Within HSE06, trigonal Ga1 I1 O6 Ra1 (P312, No. 149) is found to have a calculated direct gap Eg,dir of 4.333 eV. In the lab, unstrained TiO2 (anatase, I41/amd) shows a smallest direct gap of 3.5 eV. Within HISS, orthorhombic TiO₂ (titanium dioxide) (Pna2₁, No. 33) (+2% uniaxial strain along [010]) is found to have a calculated direct gap Eg,dir of 5.734 eV. Within rVV10, TiPt2S3Se3 (Cm) is found to have a calculated direct gap Eg,dir of 0.487 eV. Within r²SCANh, trigonal Cu2 La1 Se4 Y1 (P3̄m1, No. 164) is found to have a calculated direct gap Eg,dir of 2.992 eV. Within HSE06+D3, monoclinic Br1 Cl2 Ga1 (C2/m, No. 12) (at 1.5 GPa) is found to have a calculated direct gap Eg,dir of 5.102 eV. Within PBEsol+D3(BJ), NaSr2InI2Br4 (P1) (at 0.5 GPa) is found to have a calculated direct gap Eg,dir of 3.273 eV. tetragonal Li1 O4 Rb1 W1 (I4̄, No. 82) (on the lattice of CsLiWO4) was studied in evGW0@PBEsol, where its calculated direct gap Eg,dir equals 6.947 eV. Within DSH+SOC, rhombohedral Cd2 Hg1 S4 Zn1 (R3m, No. 160) (+3% uniaxial strain along [1-100], other dimensions held) is found to have a calculated direct gap Eg,dir of 1.842 eV. orthorhombic Cl7 Rb1 Sc2 (Cmmm, No. 65) was studied in PBEsol, where its calculated direct gap Eg,dir equals 2.476 eV. Within HSE06, monoclinic S4 Se1 Sn1 (P2/m, No. 10) is found to have a calculated direct gap Eg,dir of 2.078 eV. trigonal Ba1 O6 Pb1 S1 (P312, No. 149) was studied in HSE06, where its calculated direct gap Eg,dir equals 3.200 eV. Within r²SCAN, tetragonal Ag1 Cu1 S4 Sc2 (I4̄2m, No. 121) is found to have a calculated direct gap Eg,dir of 1.641 eV. Within HSE06, rhombohedral Al2 As1 Sb1 (R3m, No. 160) (+1% uniaxial strain along [0001]) is found to have a calculated direct gap Eg,dir of 1.101 eV. monoclinic Bi2 Ga1 In1 S2 (Cm, No. 8) (+2.25% shear strain between [001] and [010]) was studied in HSEsol+SOC, where its calculated direct gap Eg,dir equals 0.426 eV. Within ωB97X, monoclinic Br5 I1 Li2 Te1 (Cm, No. 8) (-1% uniaxial strain along [100]) is found to have a calculated direct gap Eg,dir of 6.737 eV. Within PBEsol, trigonal As2 Ba2 Sr1 (P3̄m1, No. 164) (-0.75% biaxial strain in the (0001) plane) is found to have a calculated direct gap Eg,dir of 0.562 eV. Within DD-RSH-CAM, Al4P3As (P-4m2) (+2% biaxial strain in the (001) plane, other dimensions held) is found to have a calculated direct gap Eg,dir of 2.243 eV. Within r²SCAN, monoclinic HfTiO₄ (hafnium titanate) (P2/c, No. 13) is found to have a calculated direct gap Eg,dir of 3.364 eV. monoclinic CdNb₂O₆ (cadmium metaniobate) (C2/m, No. 12) was studied in PBEsol+SOC, where its calculated direct gap Eg,dir equals 3.469 eV. Within HSE06, rhombohedral Mg1 Na1 P1 (R3̄m, No. 166) is found to have a calculated direct gap Eg,dir of 2.416 eV. Within v2-sregTM, rhombohedral Pb1 S2 Te2 Zn3 (R3m, No. 160) (on the lattice of CdZn3S2Te2) is found to have a calculated direct gap Eg,dir of 0.897 eV. rhombohedral Cl1 K1 S1 Sr1 (R3m, No. 160) was studied in MS2, where its calculated direct gap Eg,dir equals 3.767 eV. tetragonal Ga2 Se2 Te1 (I4₁md, No. 109) (-0.5% uniaxial strain along [001]) was studied in HSE06, where its calculated direct gap Eg,dir equals 2.688 eV, its strain energy equals 0.089 meV/atom and its uniaxial stress σ (positive in tension) equals -0.193 GPa. Experimentally, KTaO3 (Pm-3m) has a smallest direct gap of 4.15 eV (295 K, spectroscopic ellipsometry). Within HSE06, perovskite potassium tantalate is found to have a calculated direct gap Eg,dir of 4.220 eV. In experiments on Ag0.5Ga0.5Ge0.5Se2 (alloy, I-42d), the band gap is 1.86 eV. AgGaGeSe4 (I-4) was studied in HSE06, where its calculated direct gap Eg,dir equals 2.216 eV. Measurements on unstrained AgAlSe2 (I-42d) find a band gap of 2.5 eV. Within DD-RSH-CAM, chalcopyrite AgAlSe2 (I-42d) (+2% uniaxial strain along [100], other dimensions held) is found to have a calculated direct gap Eg,dir of 2.756 eV. rhombohedral Al2 As3 In3 P2 (R3m, No. 160) was studied in WC, where its calculated direct gap Eg,dir equals 0.462 eV. As measured, Li3Sb (Fm-3m) has a smallest direct gap of 3.1 eV (film, optical). Within r²SCAN+D3(BJ), β-lithium antimonide (+3% biaxial strain in the (001) plane, other dimensions held) is found to have a calculated direct gap Eg,dir of 2.653 eV. trigonal Ga1 In1 N3 Sc1 (P3m1, No. 156) (at 3 GPa) was studied in QSGW, where its calculated direct gap Eg,dir equals 3.278 eV. Within HSE06, tetragonal Al2 Ga2 In1 P5 (I4̄m2, No. 119) (on the lattice of InGa2Al2As5) is found to have a calculated direct gap Eg,dir of 1.766 eV. Within HSE06, orthorhombic Ga4 In1 P5 (Imm2, No. 44) (on the lattice of InGa4As5) is found to have a calculated direct gap Eg,dir of 1.427 eV. cubic Ir1 Mg1 Tl1 Zr1 (F4̄3m, No. 216) was studied in HSE06, where its calculated direct gap Eg,dir equals 1.618 eV, its directional harmonic mean hole mass ⟨1/mh*⟩⁻¹ equals 0.472 mₑ, its G_Hill equals 40.16 GPa, its aggregate Young's modulus Y (VRH) equals 110.0 GPa, its single-crystal elastic constant C11 equals 157.2 GPa and its single-crystal elastic constant C12 equals 132.5 GPa.